First-principles data

Formula & Space group & experiment & Theory & Volume per atom [Å³ per atom] \\
\hline
Li$_2$PrAlO$_4$ & I$\bar{4}$2m, No. 121 & - & DFT-LDA & 10.5 \\
CsNi$_{27}$Ge$_9$Te$_{18}$ & R3m, No. 160 & - & r²SCAN+rVV10 & 22.7 \\
Ca$_{46}$Sc$_3$Al$_{17}$ & P1, No. 1 & - & r2SCAN meta-GGA & 31.9 \\
ε-GaSe & - & volume 24.14 Å³/atom (diffraction) & rev-vdW-DF2 & 25.0 \\
Ga$_2$Ti$_3$O$_8$ & R$\bar{3}$m, No. 166 & - & r2SCAN meta-GGA & 12.4 \\
AgCu$_2$VTe$_4$ & P$\bar{4}$2m, No. 111 & - & r2SCAN meta-GGA & 27.9 \\
BaFe8Sc15S32 & R-3m & - & r2SCAN meta-GGA & 21.1 \\
Cs$_2$ZrO$_3$ & Cmcm, No. 63 & - & r²SCAN+rVV10 & 25.3 \\
Sc$_7$InGa$_2$S$_{12}$ & P$\bar{1}$, No. 2 & - & r²SCAN+rVV10 & 21.6 \\
Cs$_2$Na & P6$_3$/mmc, No. 194 & - & r²SCAN+rVV10 & 90.1 \\
Li$_2$WO$_4$·H$_2$O & Cc, No. 9 & - & r2SCAN meta-GGA & 12.3 \\
V2O5·H2O & P1 & - & r²SCAN+D4 & 10.5 \\